We ran RPBE//rev-vdW-DF2 on the VSi2(11-21) surface (space group P6222) (outer planes as cut: VSi2/VSi2/VSi/Si at depths of 0.0/0.4/0.7/0.8 Å) (remark: not checked against measurements) and found that its workfunction is 4.30 eV. In the lab, VSi2 (P6222) shows a work function of 3.2 eV (298 K).

When the Cu(100) surface (space group Fm-3m) (unreconstructed surface) is calculated with r²SCAN+rVV10 on rescaled PBEsol geometries (remark: not checked against measurements), the workfunction is 4.61 eV. Experiment gives the (100) surface of Cu (Fm-3m) a work function of 4.65 eV (fcc, (100) face, UPS).

We ran r²SCAN+rVV10//rev-vdW-DF2 on the IrSi(001) surface (space group Pnma) (outer planes as cut: Si/Ir/Ir/Si at depths of 0.0/0.9/1.4/2.3 Å, axes: 5.6 × 3.3 × 6.3 Å) (remark: not checked against measurements) and found that its workfunction is 4.90 eV. As measured, IrSi (Pnma) has a work function of 5.08 eV (photoemission in UHV).

We ran GGA-PBEsol on a single pseudomorphic atomic layer of Cu on Mo(110) (remark: the added element's arrangement is assumed) and found that its workfunction is 4.45 eV.

When the (210) surface of HfSi (space group Pnma) (outer planes as cut: Si2/Hf2/Hf2/Si2 at depths of 0.0/0.2/0.7/0.8 Å, axes: 6.9 × 3.8 × 5.2 Å) is calculated with r²SCAN+rVV10//rev-vdW-DF2 (remark: not checked against measurements), the workfunction is 4.26 eV.

When the Ru(11-28) surface (space group P63/mmc) (vicinal to (0001), no surface reconstruction) is calculated with RPBE on rescaled PBEsol geometries (remark: not checked against measurements), the workfunction is 4.30 eV. As measured, Ru (hcp, P63/mmc) has a work function of 4.7 eV.

When the CoSi2(335) surface (structure: fluorite (C1), reconstruction: none, vicinal to: (111), terrace termination: full Si-Co-Si layer, edge termination: third lowest in PBEsol energy at mid-range μ, least coordinated atom: Co (CN 4), Si deficiency relative to bulk and terraces: 1 per period) is calculated with LDA on rescaled PBEsol geometries (remark: not checked against measurements), the workfunction is 4.84 eV.

When the NiSi2(310) surface (space group Fm-3m) is calculated with r²SCAN+rVV10//rev-vdW-DF2 (remark: not checked against measurements), the workfunction is 4.87 eV. When NiSi2 (Fm-3m) is measured, the work function is 5.03 eV.

We ran r²SCAN+rVV10//rev-vdW-DF2 on the Ni2Al3(01-12) surface (space group P-3m1) (axes: 4.0 × 4.0 × 4.9 Å) (remark: not checked against measurements) and found that its workfunction is 4.81 eV.

We ran rev-vdW-DF2 on the TiSi2(113) surface (space group Fddd) (outer planes as cut: Ti/Si/Si/Si at depths of 0.0/0.2/0.8/1.0 Å, axes: 4.8 × 8.3 × 8.5 Å) (remark: not checked against measurements) and found that its workfunction is 3.93 eV. As measured, TiSi2 (Fddd) has a work function of 3.95 eV.

When the (2 2 -1) face of NiAl (space group Pm-3m) (unreconstructed, vicinal to (110), most stable step-edge termination (PBEsol, mid-range chemical potentials), lowest-coordinated atom 7-fold Al, excess of 0.5 Al atoms per period relative to bulk plus terraces) is calculated with LDA on rescaled PBEsol geometries (remark: not checked against measurements), the workfunction is 4.63 eV.

When (110)-oriented Ir is calculated with GGA-PBEsol, the workfunction is 5.07 eV.